| crystal | symmetry | case | functional | remark | result | expt. |
|---|---|---|---|---|---|---|
| Mo3Li2S4 | R-3 | - | r2SCAN | - | ΔEf -1.06 eV atom⁻¹ | - |
| ordered AgInTe1.5S0.5(101) slab | C2 | - | the study of adsorption in HSE06 (starting from r2SCAN+rVV10's structures) | - | E_ads of CO (HSE06) -0.16 eV | - |
| Cu31YCa16O64 | P-1 | - | r2SCAN+U | - | net spin moment 0.00 μ_B/atom | - |
| CuKTe | P63/mmc | - | r2SCAN+rVV10 | - | bulk modulus B 35 GPa | - |
| Sc22MnGdTe12Se24 | Pmm2 | - | r2SCAN+rVV10 | - | shear modulus 29 GPa; Young modulus 73 GPa | - |
| Be7Si7B2As16 | P-4 | - | HSE06 | - | calculated E_gap 1.49 eV | - |
| Ru4Pt3 | Pnma | - | r2SCAN | - | average volume per atom 14.3 Å³ per atom | - |
| In3Cd2Cu3Si4S16 | P-4 | - | r2SCAN | - | shear modulus 21 GPa; Young modulus 55 GPa | - |
| AlTe | C2/m | - | HSE06+D3 | - | average volume per atom 29.3 Å³ per atom | - |
| WAcN3 | Pca21 | - | HSE06 | - | calculated smallest valence-to-conduction band separation at the same k-point 1.28 eV; calculated band gap including spin-orbit coupling 1.29 eV; crystallographic density Dx 11.21 g/cm3; energy relative to competing phases -49 meV per atom | - |
| ordered MgSn0.5Si0.5N2 | I-42m | - | r2SCAN | - | crystallographic density Dx 4.33 g/cm3; energy relative to competing phases 74 meV per atom; E_coh per atom 4.67 eV atom⁻¹ | - |
| WNb6Ti30N39 | P-31m | - | r2SCAN | - | net spin moment 0.00 μ_B/atom | - |
| SnNiLaH2 | P63/mmc | - | r2SCAN | - | net spin moment 0.00 μ_B/atom | - |
| MgBe12C5N2 | I-4m2 | - | r2SCAN+rVV10 | - | shear modulus 186 GPa; Young modulus 423 GPa | - |
| Zr2TiGe6 | Cmcm | - | r2SCAN | - | net spin moment 0.00 μ_B/atom | - |
| PdCd15Te15 | Pc | - | HSE06 | - | calculated E_gap 1.08 eV | - |
| AuMgRb2As | Cmcm | - | HSE06 | - | calculated smallest valence-to-conduction band separation at the same k-point 0.39 eV; calculated band gap including spin-orbit coupling 0.46 eV | - |
| NbTiO3 | R-3 | - | r2SCAN+U | - | calculated E_gap 0.06 eV | - |
| ErSi | Cmcm | - | r2SCAN | 4f moments left out | net spin moment 0.00 μ_B/atom | - |
| Ti2LaRbO6 | Pm-3m | - | r2SCAN+rVV10 | - | crystallographic density Dx 5.73 g/cm3; energy relative to competing phases 12 meV per atom; E_coh per atom 6.56 eV atom⁻¹ | - |
| VCuK2Se4 | Fddd | - | r2SCAN | - | average volume per atom 27.9 Å³ per atom | volume = 27.39 Å³/atom (293 K, diffraction) |
| Be2Ga2V6O20·H2O | P1 | - | r2SCAN | - | net spin moment 0.00 μ_B/atom | - |
| Hf3YN4 | P63/mmc | - | r2SCAN | - | shear modulus 161 GPa; Young modulus 396 GPa | - |
| Pb2InCu(001) slab | I4/mcm | - | r2SCAN | - | E_vac − EF 3.84 eV | - |
| CdLiNaSiSe4 | Pc | - | HSE06+D3 | - | average volume per atom 24.7 Å³ per atom | - |
| Ga3Tb | Pm-3m | - | r2SCAN | - | average volume per atom 19.1 Å³ per atom | volume = 19.67 Å³/atom (diffraction) |
| Be13C5N2 | C2 | - | r2SCAN | - | crystallographic density Dx 2.51 g/cm3; energy relative to competing phases 30 meV per atom; E_coh per atom 5.33 eV atom⁻¹ | - |
| Zr19O4N17 | R3m | - | r2SCAN | - | crystallographic density Dx 6.87 g/cm3; energy relative to competing phases 66 meV per atom; E_coh per atom 7.18 eV atom⁻¹; DOS at the Fermi level 0.12 per eV per atom | - |
| NbAg2RbS4(100) slab | I222 | - | r2SCAN | - | valence band maximum below the vacuum level 5.63 eV | - |
| Al2Ge5O13 | P2/m | interstitial H | the study of a defect in DD-RSH-CAM (with r2SCAN+rVV10's lattice and size correction) | - | defect acceptor level above the VBM (DD-RSH-CAM) 5.64 eV; DD-RSH-CAM energy separation between the deepest defect level and the nearer of the VBM and CBM 0.17 eV; DD-RSH-CAM donor ionization energy of interstitial hydrogen (level below EC) 0.17 eV; formation energy of interstitial H⁺ with the Fermi level at the valence band maximum (DD-RSH-CAM, H2 gas reference) -3.27 eV | - |
| Al2Zn3Cd2Hg2Ni6 | I4/mmm | - | r2SCAN | - | crystallographic density Dx 9.51 g/cm3; energy relative to competing phases 37 meV per atom; E_coh per atom 3.10 eV atom⁻¹; DOS at the Fermi level 0.42 per eV per atom | - |
| Co2ZnN2(01-12) slab | P-3m1 | no spin | r2SCAN | perhaps lowered by a distortion | E_surf 0.98 J/m^2 | - |